Simulation summary

OFR2 gives full-Heusler SnMnNi2 an energy of formation of -0.2 eV/atom. As measured, SnMnNi2 (Fm-3m) has a formation enthalpy of -118.8 kJ/mol (298 K, direct reaction calorimetry).